Crystal; Space group; Case; Functional; Remark; Result; experiment
AgSeVO5; Pbcm; (100) biaxial strain, ε = +1.5%; DFT-PBEsol; doubtful; mean electron mass 0.82 m_e; -
Y2TaAsO8; Cm; (100) biaxial strain, ε = -1%; DFT-PBE; -; volume 12.3 Å³/atom; -
wurtzite cadmium telluride; -; -; Stillinger-Weber (force field); -; "elastic constant C44 18.21 GPa; Poisson's ratio (Hill average) 0.298; longitudinal speed of sound in a polycrystal 3.437 km/s; transverse speed of sound in a polycrystal 1.844 km/s; elastic Debye temperature 189.3 K"; "CdTe (F-43m): Debye temperature 158 K; CdTe (zincblende, F-43m): Poisson's ratio 0.41, longitudinal speed of sound 3.4 km/s (300 K), transverse speed of sound 1.7 km/s (300 K)"
Ga5AlAs5P; P3m1; -; DFT-PBEsol; -; bulk modulus 72 GPa; -
NiPt; R-3m; -; DFT (LDA); -; volume 12.7 Å³/atom; -
Mn2Al2PbSn; P4mm; -; MACE-MPA-0 (machine-learned potential); -; "elastic constant C44 37.31 GPa; Poisson's ratio (Hill average) 0.260; longitudinal speed of sound in a polycrystal 3.958 km/s; transverse speed of sound in a polycrystal 2.254 km/s; elastic Debye temperature 282.7 K"; -
AlInGa2O6; R3; -; DFT-PBEsol; doubtful: it includes the strain energy of another functional's geometry; energy of formation -2.11 eV/atom; -
Na9Sn4; Cmcm; strained +3% in shear between [010] and [001]; DFT-PBE; -; "mean distance to the nearest neighbour 3.154 Å; shortest distance from Sn to its first shell of neighbours 2.847 Å; longest distance from Sn to its first shell of neighbours 3.409 Å"; -
Co4TiZrSi4; C2/m; -; DFT-PBEsol; -; energy of formation -0.79 eV/atom; -
CuTe2Cl; -; nanosheet; HSE06+D3(BJ); -; electron affinity 3.96 eV; -
Ni5Ge3; C2/c; (100) biaxial strain, ε = -1%; optB86b-vdW; -; density of states within about 0.4 eV of the Fermi level 0.520 states/eV per atom; -
KMnSb; P4/nmm; -; DFT-r2SCAN; -; "transverse speed of sound in a polycrystal 2.005 km/s; elastic Debye temperature 214.2 K"; -
AgAlCl4; P-42c; -; PET-OMat-S (machine-learned potential); -; energy of formation -1.40 eV/atom; -
LiSbS3; R3c; -; DFT-PBEsol; doubtful: it includes the strain energy of another functional's geometry; energy of formation -0.40 eV/atom; -
ScTaO4; Cmmm; -; DFT (LDA); -; hole mass (harmonic mean over directions) 2.030 m_e; -
NaCuSe; P4/nmm; -; PBEsol+D3(BJ); -; volume 17.3 Å³/atom; volume 19.11 Å³/atom (diffraction)
ordered Ta0.5Nb0.5Al3; Cmmm; (010) biaxial strain, ε = -2.25%; DFT-PBEsol; without LO-TO splitting; top optical phonon 433 cm-1; -
ScLuTa2O8; P2; -; DFT-PBE; doubtful; hole mass (harmonic mean over directions) 2.829 m_e; -
lanthanum yttrium oxide; P3m1; -; HSE03; -; theoretical band gap 5.27 eV; -
Al2Cu; P-3m1; (0001) biaxial strain, ε = +1.2%; RPBE; -; "density of states within about 0.2 eV of the Fermi level 0.238 states/eV per atom; mean Fermi velocity 10.22 10⁵ m/s"; -
K3TaNb2O9; P4mm; +3% strain along the [110] axis, no transverse cell relaxation; DFT-PBEsol; -; uniaxial stress, positive in tension 9.488 GPa; -
Cd3Bi2S2Cl8; C2/m; -; PET-OMAD-S+D3(BJ) (machine-learned potential); -; energy of formation -0.97 eV/atom; -
GeGa2S4; R-3m; under 8 GPa; WC; -; density of states within about 0.2 eV of the Fermi level 0.167 states/eV per atom; -
SbGaNP; Pm; -; PBE+D3(BJ); -; density of states within about 0.2 eV of the Fermi level 0.110 states/eV per atom; -